DFT results

With r²SCAN, we obtain for cobalt aluminum germanide (Co2AlGe) in Fm-3m, #225 a C12 of 148.1 GPa, a C44 of 115.7 GPa, a max. atomic spin moment ms of 0.760 Bohr magnetons, a Poisson's ratio (Voigt–Reuss–Hill average) of 0.289, a speed of sound (longitudinal, polycrystalline) of 6.449 km/s and a shear sound speed (polycrystalline) of 3.512 km/s.
Calculations on intermetallic RuCoCuAl in P4mm, #99 with GGA-PBEsol yield a C12 of 181.7 GPa, a C13 of 180.5 GPa, a C33 of 271.8 GPa, a C44 of 151.1 GPa, a max. atomic spin moment ms of 1.056 Bohr magnetons and a Poisson's ratio (Voigt–Reuss–Hill average) of 0.319.
With GGA-PBEsol, we obtain for manganese iridium cobalt germanide (MnIrCoGe) in F-43m, #216 a C12 of 207.0 GPa, a C44 of 110.8 GPa, a max. atomic spin moment ms of 3.296 Bohr magnetons, a Poisson's ratio (Voigt–Reuss–Hill average) of 0.355, a speed of sound (longitudinal, polycrystalline) of 5.208 km/s and a shear sound speed (polycrystalline) of 2.467 km/s.
Calculations on intermetallic CrAl in Pm-3m, #221 with GGA-PBEsol (remark: not the ground state) yield a C12 of 98.88 GPa, a C44 of 133.4 GPa, a max. atomic spin moment ms of 2.448 Bohr magnetons, a Poisson's ratio (Voigt–Reuss–Hill average) of 0.217, a speed of sound (longitudinal, polycrystalline) of 7.464 km/s and a shear sound speed (polycrystalline) of 4.489 km/s.
Calculations on TiMnFePt in F-43m with rVV10 yield a C12 of 156.0 GPa, a C44 of 82.94 GPa, a max. atomic spin moment ms of 3.357 Bohr magnetons, a magnetocrystalline anisotropy energy (positive for an easy axis) of 0.000 meV per atom, a magnetocrystalline anisotropy energy per unit volume (positive values favor an easy axis) of 0.000 MJ/m³ and an atomic orbital magnetic moment (most magnetic element) of 0.038 Bohr magnetons.
With GGA-PBEsol, we obtain for NpN in Fm-3m (remark: doubtful) a C12 of 103.8 GPa.
Experimentally, TiCo (Pm-3m) has a C12 of 129 GPa (rectangular parallelepiped resonance) and a C44 of 68 GPa (rectangular parallelepiped resonance). With r²SCAN, we obtain for B2 TiCo in Pm-3m, #221 a C12 of 101.9 GPa, a C44 of 89.17 GPa, a max. atomic spin moment ms of 1.375 Bohr magnetons, a Poisson's ratio (Voigt–Reuss–Hill average) of 0.267, a speed of sound (longitudinal, polycrystalline) of 6.453 km/s and a shear sound speed (polycrystalline) of 3.639 km/s.
As measured, MnPd2Sn (Fm-3m) has an ordered moment of 4.23 μB (for Mn, magnetic and neutron diffraction study). With GGA-PBEsol, we obtain for Heusler MnPd2Sn a C12 of 149.5 GPa, a C44 of 75.51 GPa, a max. atomic spin moment ms of 3.846 Bohr magnetons and a Poisson's ratio (Voigt–Reuss–Hill average) of 0.408.
Calculations on ordered MnGe0.5Sn0.5 in P4/mmm, #123 with LDA (remark: not the ground state; doubtful: it relaxed to a cell whose proportions differ from the given one's by over 8%) yield a C12 of 131.6 GPa, a C13 of 124.8 GPa, a C33 of 162.0 GPa, a C44 of 12.12 GPa, a max. atomic spin moment ms of 0.912 Bohr magnetons and a magnetocrystalline anisotropy energy (positive for an easy axis) of 0.013 meV per atom.
With GGA-PBEsol, we obtain for intermetallic TiRhCoGa in F-43m, #216 (remark: not the ground state) a C12 of 187.1 GPa, a C44 of 106.5 GPa, a max. atomic spin moment ms of 0.754 Bohr magnetons, a Poisson's ratio (Voigt–Reuss–Hill average) of 0.368, a speed of sound (longitudinal, polycrystalline) of 5.610 km/s and a shear sound speed (polycrystalline) of 2.564 km/s.
As measured, CoNi3 (Fm-3m) has an ordered moment of 1.9 μB (for Co, neutron diffraction). With LDA, we obtain for CoNi3 in I4/mmm a C12 of 209.0 GPa, a C13 of 206.4 GPa, a C33 of 363.8 GPa, a C44 of 174.6 GPa, a max. atomic spin moment ms of 1.640 Bohr magnetons and a magnetocrystalline anisotropy energy (positive for an easy axis) of 0.029 meV per atom.
In experiments on Mn3Si (DO3, Fm-3m), the ordered moment is 0.19 μB (for Mn, A,C site). Calculations on manganese silicide (Mn3Si) in Pm-3m, #221 with GGA-PBEsol yield a C12 of 219.4 GPa, a C44 of 158.2 GPa, a max. atomic spin moment ms of 1.597 Bohr magnetons, a Poisson's ratio (Voigt–Reuss–Hill average) of 0.354, a speed of sound (longitudinal, polycrystalline) of 6.816 km/s and a shear sound speed (polycrystalline) of 3.239 km/s.
With GGA-PBEsol, we obtain for infinite-layer YNiO2 a C12 of 181.8 GPa, a C13 of 62.53 GPa, a C33 of 283.4 GPa, a C44 of 45.92 GPa, a Poisson's ratio (Voigt–Reuss–Hill average) of 0.307 and a speed of sound (longitudinal, polycrystalline) of 6.601 km/s.
With LDA, we obtain for AgZn5 in P-62m (remark: doubtful) a C12 of 78.15 GPa.
With r²SCAN, we obtain for ZrCo2Al in Fm-3m a C12 of 113.0 GPa, a C44 of 99.38 GPa, a max. atomic spin moment ms of 0.799 Bohr magnetons, a Poisson's ratio (Voigt–Reuss–Hill average) of 0.268, a speed of sound (longitudinal, polycrystalline) of 6.410 km/s and a shear sound speed (polycrystalline) of 3.610 km/s.
In the lab, SrO (Fm-3m) shows a C12 of 43.5 GPa (cubic, single crystal, 300 K), a Poisson's ratio of 0.235 (isotropic average of measured elastic constants) and a longitudinal speed of sound of 5.674 km/s (300 K, Hill average of single-crystal elastic constants). With N12, we obtain for rock-salt SrO in Fm-3m (remark: doubtful) a C12 of 49.92 GPa, a Poisson's ratio (Voigt–Reuss–Hill average) of 0.235 and a speed of sound (longitudinal, polycrystalline) of 5.790 km/s.